{"compound": "Ag4OI2", "space_group": "I4/mmm", "method": "PBEsol", "atomic volume [A^3/atom]": 21.3}
{"compound": "ZnHgCdSe3", "space_group": "Imm2", "method": "PBEsol", "atomic volume [A^3/atom]": 26.4}
{"compound": "Nb2LiNaO6", "space_group": "R3", "method": "AM05", "atomic volume [A^3/atom]": 11.5}
{"compound": "sodium bismuth sulfide", "space_group": "I41/amd", "method": "LDA", "atomic volume [A^3/atom]": 22.2}
{"compound": "rutile titanium dioxide", "system": "under uniaxial strain of -2.4% in the [001] direction", "method": "PBE+U", "atomic volume [A^3/atom]": 10.9, "experimental value": "unstrained TiO2 (P42/mnm): volume 10.38 Å³/atom (diffraction)"}
{"compound": "cesium scandium molybdate", "space_group": "P-3m1", "system": "under uniaxial strain of +1% in the [1-100] direction", "method": "PBE", "atomic volume [A^3/atom]": 21.0}
{"compound": "CsGeI3", "space_group": "R3m", "system": "+0.5% biaxial strain in the (11-20) plane", "method": "MACE-MPA-0 (machine-learned potential)", "atomic volume [A^3/atom]": 46.4, "experimental value": "unstrained CsGeI3 (R3m): volume 42.79 Å³/atom (293 K, diffraction)"}
{"compound": "GaAlO3", "space_group": "Cm", "system": "+0.8% biaxial strain in the (001) plane", "method": "PBE", "atomic volume [A^3/atom]": 10.4}
{"compound": "D022 Ni3V", "system": "under uniaxial strain of +1% in the [001] direction", "method": "PBEsol", "atomic volume [A^3/atom]": 10.8, "experimental value": "unstrained Ni3V (I4/mmm): volume 11.14 Å³/atom (diffraction)"}
{"compound": "PbCdTi2", "space_group": "Pmmm", "system": "-1.5% biaxial strain parallel to (001)", "method": "PBEsol", "atomic volume [A^3/atom]": 18.6}
{"compound": "zinc telluride", "space_group": "F-43m", "method": "LDA", "atomic volume [A^3/atom]": 26.7, "experimental value": "volume 28.22 Å³/atom (diffraction)"}
{"compound": "MoWS4", "space_group": "P-6m2", "system": "+3% biaxial strain parallel to (0001)", "method": "PBE+D3(BJ)", "atomic volume [A^3/atom]": 18.2}
{"compound": "Zr2CaSrO6", "space_group": "Pmm2", "method": "PBE", "atomic volume [A^3/atom]": 14.6}
{"compound": "PbTiO3", "space_group": "P4mm", "system": "+3.6% biaxial strain in the (001) plane", "method": "vdW-DF-C09", "atomic volume [A^3/atom]": 12.7, "experimental value": "unstrained PbTiO3 (P4mm): volume 12.62 Å³/atom (298 K, diffraction)"}
{"compound": "Zn3MgO4", "space_group": "P3m1", "system": "+1% biaxial strain parallel to (0001)", "method": "r2SCAN", "atomic volume [A^3/atom]": 12.0}
{"compound": "PtSnS4", "space_group": "C2/m", "system": "+3% biaxial strain parallel to (001)", "method": "PET-MAD-S 1.6+D3(BJ) (machine-learned potential)", "atomic volume [A^3/atom]": 21.9}
{"compound": "GaInO3", "space_group": "R3c", "system": "+0.8% biaxial strain parallel to (0001)", "method": "PBEsol", "atomic volume [A^3/atom]": 11.1, "experimental value": "unstrained GaInO3 (P63/mmc): volume 11.42 Å³/atom (diffraction)"}
{"compound": "sodium carbonate", "space_group": "C2/m", "system": "-1.5% biaxial strain parallel to (001)", "method": "PBEsol", "atomic volume [A^3/atom]": 11.3, "experimental value": "unstrained Na2CO3 (C2/m): volume 11.39 Å³/atom (110 K, diffraction)"}
{"compound": "1T-tin diselenide", "system": "+2% biaxial strain parallel to (0001)", "method": "LDA+SOC", "atomic volume [A^3/atom]": 24.9, "experimental value": "unstrained SnSe2 (P-3m1): volume 25.73 Å³/atom (diffraction)"}
{"compound": "VNiSi", "space_group": "F-43m", "method": "PET-OMat-S (machine-learned potential)", "atomic volume [A^3/atom]": 13.6}
{"compound": "Fe7Tm3C2", "space_group": "P63/mmc", "method": "PBE", "atomic volume [A^3/atom]": 13.0}
{"compound": "BiWBr", "space_group": "P-6m2", "method": "PBE+D3(BJ)", "atomic volume [A^3/atom]": 22.7}
{"compound": "K3TaNb2O9", "space_group": "Amm2", "method": "PBEsol", "atomic volume [A^3/atom]": 12.8}
{"compound": "SnBaN3", "space_group": "Pm-3m", "system": "under 6 GPa pressure", "method": "PBE", "atomic volume [A^3/atom]": 15.1}
{"compound": "IrHf2NbO8", "space_group": "Cmm2", "method": "MACE-MPA-0 (machine-learned potential)", "atomic volume [A^3/atom]": 12.3}
{"compound": "B2 cobalt aluminide", "space_group": "Pm-3m", "method": "LDA", "atomic volume [A^3/atom]": 10.8}
{"compound": "Ru3Pt", "space_group": "R-3m", "system": "under uniaxial strain of -3% in the [1-100] direction", "method": "PBE", "atomic volume [A^3/atom]": 14.1}
{"compound": "SiGe11", "space_group": "P3m1", "method": "PBEsol", "atomic volume [A^3/atom]": 23.5}
{"compound": "ZrTiN2", "space_group": "C2/m", "method": "PBE", "atomic volume [A^3/atom]": 11.0}
{"compound": "AgAl", "space_group": "C2/m", "system": "-1% biaxial strain parallel to (100)", "method": "PBE", "atomic volume [A^3/atom]": 16.9, "experimental value": "unstrained AgAl (R-3m): volume 17.18 Å³/atom (diffraction)"}
{"compound": "Al2CaGe2", "space_group": "P-3m1", "system": "under uniaxial strain of -0.8% in the [0001] direction", "method": "PET-OMAD-S (machine-learned potential)", "atomic volume [A^3/atom]": 21.0, "experimental value": "unstrained Al2CaGe2 (P-3m1): volume 21.68 Å³/atom (293 K, diffraction)"}
{"compound": "PdCoNi2", "space_group": "P4/mmm", "method": "EAM (force field)", "atomic volume [A^3/atom]": 12.1}